Calculated properties

When GaLiGe (P63mc) is measured, the volume is 17.07 Å³/atom (diffraction). Calculations on GaLiGe (P6₃mc, No. 186) with r2SCAN yield a volume per atom of 17.1 Å³ per atom. Calculations on half-Heusler NiTiGe (F4̄3m, No. 216) with LDA yield a volume per atom of 14.2 Å³ per atom.